DFT results

- Mg4Rh5Ge (P4/mmm), (110) surface, 6.5 Å film: PET-OMAD-S (machine-learned potential) surface energy σ 1.57 J/m^2
- MgHfZn (P4/nmm), (100) surface plane, film thickness 9.6 Å: HSEsol+SOC DOS within ~0.2 eV of EF 0.461 states/eV per atom
- Ca2PdPt5Al4 (Cmmm): HSEsol volume per atom 17.3 Å³/atom
- BaIrGa6 (P4/mmm), La substituting for Ba, 1 in 4: DFT-LDA DOS within ~0.4 eV of EF 0.375 states/eV per atom
- InPbClI2 (Cmcm), two-dimensional structure, 1-layer: rVV10 CBM effective mass 0.49 m_e
- RbK2TeH (P4/mmm), Bi substituting for Te, 1 of 8 replaced: PBEsol+D3(BJ) (remark: doubtful: it includes the strain energy of another functional's geometry) ΔE_sub 2.68 eV
- NiTi (P2_1/m), (001) surface plane, film thickness 13.9 Å: HSE12s calculated E_gap 0.00 eV [observed: bulk NiTi (martensite, P21/m): band gap 0 eV (metallic, no gap)]
- pyrite-type ZnO2, Li substituting for Zn, 1 of 16 replaced: r2SCAN meta-GGA calculated largest Eg near the Fermi energy 2.989 eV, calculated E_LUMO − E_HOMO 0.000 eV [observed: ZnO2 (Pa-3): band gap 4.6 eV (nanostructure, optical absorption)]
- Mg2LaPt2 (I4/mmm), (100) surface plane, film thickness 6.1 Å: DFT-LDA work function φ 3.79 eV
- ScGe (Pnma), neutral interstitial Sc, 32-site supercell: HSE06 hybrid DFT DOS within ~0.4 eV of EF 0.402 states/eV per atom
- Ti3AuAl2 (P4/mmm), (110) surface plane, film thickness 4.0 Å: r²SCAN+SOC calculated E_gap 0.00 eV
- InSn (Pmmn), (001) surface, 6.7 Å film: DFT (PBEsol) DOS within ~0.2 eV of EF 0.385 states/eV per atom
- TiNbNi (Ima2): DFT (PBEsol) lowest q = 0 optical phonon frequency ν_opt (minus sign if imaginary) 136.5 1/cm
- Zn2Cr3AlSe8 (R-3m): r2SCAN meta-GGA unit-cell parameter a 7.462 Å, length of lattice vector c 18.26 Å
- TiPdZnAl (F-43m), (110) surface plane, film thickness 10.9 Å: r2SCAN meta-GGA average nearest-neighbor distance ⟨dNN⟩ 2.592 Å, distance between the top and bottom atomic planes of the slab 9.663 Å, shortest nearest-neighbor distance 2.492 Å
- V5Mo2 (C2/m): r2SCAN meta-GGA DOS within ~0.2 eV of EF 1.147 states/eV per atom
- Ni5InSe (P4/mmm), I substituting for Se, 1 of 4 replaced: r2SCAN meta-GGA ΔE_sub 2.20 eV
- V11Mo (Immm): DFT-LDA DOS within ~0.4 eV of EF 1.536 states/eV per atom
- Ag2O3 (Fdd2), Al substituting for Ag, 1 of 12 replaced: r2SCAN meta-GGA unit-cell parameter a 10.45 Å, cell parameter along the b axis 12.89 Å, length of lattice vector c 3.628 Å, mean dopant–neighbour distance over the 4 closest atoms 1.877 Å, lattice volume change on a per-atom basis -2.348 %
- CaCoO2 (Cmmm): DFT (PBEsol) calculated E_gap 0.00 eV
- Ga3Al2P5 (Imm2), (100) surface, 5.8 Å film: DFT-LDA calculated E_gap 0.43 eV
- Mg2YAs2, (11-20)-oriented slab, film thickness ~11 Å, plane indexed on the ordered lattice, Cd replacing the outermost Mg atoms: DFT (PBEsol) DOS within ~0.2 eV of EF 0.308 states/eV per atom
- CsNa2CuS2 (I4/mmm): DFT (PBEsol) lowest q = 0 optical phonon frequency ν_opt (minus sign if imaginary) 27.86 1/cm, average ε∞ 3.854, zero-frequency electronic refractive index (directional average) 1.963, refractive index difference ne − no 0.163
- Mo2SSe2Te, P substituting for Se (site 2 of 2) in a sheet, 1 of 12 replaced: r2SCAN meta-GGA ΔE_sub 1.46 eV